GGA-PBEsol run on α-Ti (space group P63/mmc), (0001) surface, 13.8 Å film finished: E_vac − EF = 4.51 eV [experimental value: work function 4.45 eV ((0001) face)]
GGA-PBEsol run on La₂Ni₂In(100) slab (space group P4/mbm), 7.5 Å slab finished: E_vac − EF = 2.67 eV